| Formula | Space group | observed | Functional | V/N [Å³/atom] |
|---|---|---|---|---|
| Co8GeSi3 | No. 6 | - | PBEsol | 10.5 |
| WP | P-6m2 | WP (Pnma): volume = 14.39 Å³/atom (diffraction) | MACE-MPA-0 (machine-learned potential) | 14.4 |